Simulation summary

At the DD-r²SCANH level, TiS₃ (titanium trisulfide) (#11) shows a computed maximum gap around the Fermi energy of 1.095 eV and a computed E_LUMO − E_HOMO of 1.095 eV. Experiment gives TiS3 (P21/m) a band gap of 0.9 eV (77 K, photocurrent spectroscopy).

According to HSE06, CuLuSrSe₃ (#63) has a computed maximum gap around the Fermi energy of 1.987 eV and a computed E_LUMO − E_HOMO of 1.987 eV.